First-principles data

| formula | symmetry | case | theory | remark | volume [Å³/atom] | experiment |
|---|---|---|---|---|---|---|
| GaAlNAs | R3m | -1% uniaxial strain along [0001] | DFT (PBE) | - | 16.5 | - |
| zinc blende cadmium sulfide | - | - | DFT (PBE) | - | 26.2 | volume 24.81 Å³/atom (diffraction) |
| TiSi3O8 | Cmmm | -1.6% biaxial strain in the (100) plane | rigid-ion Morse (force field) | - | 8.7 | - |
| InScAlN3 | P3m1 | - | PET-MAD-S 1.6 (machine-learned potential) | - | 10.7 | - |
| Ga6P5As | Pmm2 | +1.6% biaxial strain in the (100) plane | GFN1-xTB (tight binding) | - | 23.3 | - |
| HgV2P4O14 | P-1 | -2% biaxial strain in the (010) plane | r2SCAN meta-GGA | - | 11.9 | unstrained HgV2P4O14 (P-1): volume 12.29 Å³/atom (diffraction) |
| wurtzite beryllium telluride | P63mc | - | DFT (PBEsol) | - | 22.0 | - |
| EuBaTi2O6 | P4/mmm | - | DFT (PBEsol) | - | 12.1 | - |
| gallium nitride | - | - | DFT (PBEsol) | - | 11.4 | volume 11.52 Å³/atom (diffraction) |
| ZrTiNbN3 | Imm2 | - | RPBE | - | 11.1 | - |
| TiMoRe2 | Fm-3m | -3% biaxial strain in the (110) plane | DFT (PBEsol) | - | 14.3 | - |
| Ga3B3N5As | P3m1 | - | PBE+D3(BJ) | - | 10.0 | - |
| potassium hexachlorotantalate(IV) | Fm-3m | at 1 GPa | DFT (PBEsol) | - | 24.7 | K2TaCl6 (Fm-3m) at ambient pressure: volume 27.72 Å³/atom (293 K, diffraction) |
| Cu3Au-type HfIr3 | - | - | vdW-DF-cx | - | 15.2 | volume 15.13 Å³/atom (diffraction) |
| corderoite (Hg3S2Cl2) | I213 | - | PBE+D3(BJ) | - | 25.0 | volume 25.60 Å³/atom (diffraction) |
| Ca3GeS | Imma | -3% uniaxial strain along [010] | DFT (PBEsol) | - | 27.0 | - |
| antiperovskite Ti3InC | Pm-3m | - | DFT (PBE) | - | 15.4 | - |
| Ru2Ir5Co5 | P3m1 | +1% biaxial strain in the (10-10) plane | PET-OMat-S (machine-learned potential) | - | 13.3 | - |
| Hf3PtS8 | P2/m | - | SevenNet-l3i5+D3(BJ) (machine-learned potential) | - | 20.7 | - |
| Ti2Fe4SnC | P4/mmm | -3.6% biaxial strain in the (100) plane | DFT-LDA | - | 10.7 | - |
| GaAlSb2 | P-4m2 | - | PET-MAD-S 1.6+D3(BJ) (machine-learned potential) | - | 28.7 | - |
| Sr2TiFeO6 | Fm-3m | +3% uniaxial strain along [110] | DFT (PBEsol) | doubtful | 11.2 | - |
| Rb2SnBrClI4 | I4mm | - | r2SCAN meta-GGA | - | 40.5 | - |
| PbSnO3 | Amm2 | +1.5% biaxial strain in the (010) plane | PET-MAD-S 1.6 (machine-learned potential) | - | 14.1 | unstrained PbSnO3 (Fd-3m): volume 15.39 Å³/atom (diffraction) |
| Ge2Fe2O5 | P-3m1 | - | rev-vdW-DF2 | - | 12.1 | - |
| ordered W0.5Mo0.5O3 | Pm | +1.2% biaxial strain in the (001) plane | rev-vdW-DF2 | - | 12.8 | - |
| NaGe3 | Pm-3m | - | DFT (PBEsol) | - | 18.9 | - |
| tetragonal strontium carbide | - | -3% uniaxial strain along [110] | DFT (PBE) | - | 18.8 | unstrained SrC2 (I4/mmm): volume 19.09 Å³/atom (diffraction) |
| SrB12Si | P4/mmm | - | DFT (PBEsol) | - | 10.2 | - |
| ordered MoSSe0.5Te0.5 | P3m1 | -1.2% biaxial strain in the (0001) plane | DFT-LDA | - | 18.9 | - |
| ReSSe | P63mc | - | rev-vdW-DF2 | - | 18.5 | - |
| wurtzite MgTe | P63mc | - | WC | - | 33.5 | volume 33.00 Å³/atom (diffraction) |